Calculations on Mg₂EuYNi₈ in #160 with PBE+U yield a formation enthalpy of -0.26 eV/atom.

With GGA-PBEsol, we obtain for niobium dicarbide (NbC₂) in #191 (on the lattice of NbB2) an average distance from each atom to its closest neighbor of 2.000 Å and a mean bond length between the C site and its 3 nearest neighbours of 1.787 Å.

With RPBE, we obtain for HfSi2CGe2 in Cm (remark: doubtful) a D(E) averaged from about 0.2 eV below to about 0.2 eV above E_F of 0.345 states/eV per atom.

Calculations on an ultrathin sheet of MoSSe (-1.5% biaxial strain in its plane) with r²SCAN yield an electron affinity (EA) of 4.00 eV.

Calculations on Cd2ZnCl6 in P-3m1 with PET-MAD-S 1.6+D3(BJ) (machine-learned potential) yield a bulk elastic modulus of 25 GPa.

With GGA-PBEsol, we obtain for VSiC₂ in #156 (spins ferromagnetic) (remark: doubtful: it includes the strain energy of another functional's geometry) a formation enthalpy of 0.10 eV/atom.

Calculations on Ta₃NbO₁₀ in #38 with SevenNet-l3i5 (machine-learned potential) yield a volume per atom of 17.9 Å³ per atom.

Calculations on CrMnO₄ in #65 (+1.6% uniaxial strain along [001]) with MACE-MPA-0 (machine-learned potential) yield a volume per atom of 9.9 Å³ per atom. Experimentally, unstrained CrMnO4 (Cmcm) has a volume of 12.84 Å³/atom (298 K, diffraction).

Calculations on SrAl₄ in #139 with GGA-PBEsol yield a lowest Γ-point phonon frequency excluding acoustic modes (imaginary reported as negative) of 65.62 cm⁻¹.

Calculations on TiNbMo2O10 in P4mm with PET-OMat-S (machine-learned potential) yield a volume per atom of 14.6 Å³ per atom.

With LDA, we obtain for Al2TeSe in R3m an orientationally averaged effective hole mass (harmonic average) of 0.297 m₀.

Calculations on Mn₂Cu₃Ni₃ in #99 with LDA yield a calculated bandgap energy of 0.00 eV.

With GGA-PBE, we obtain for HfIr2NiSi4 in Pm (-0.8% biaxial strain in the (010) plane) a volume per atom of 14.6 Å³ per atom.

Calculations on Bi3As5 in R3m (at 3 GPa) with PBE+D3 (remark: doubtful) yield a D(E) averaged from about 0.2 eV below to about 0.2 eV above E_F of 0.073 states/eV per atom.

With PBE+D3(BJ), we obtain for Cd₃Zn₃Se₂Te₄ in #156 (remark: doubtful: the gap is so narrow that the bands may be crossed or inverted) a calculated bandgap energy of 0.13 eV.

With PBE+U, we obtain for Co₂SO₆ in #136 a magnetic moment per atom of 0.00 μ_B/atom.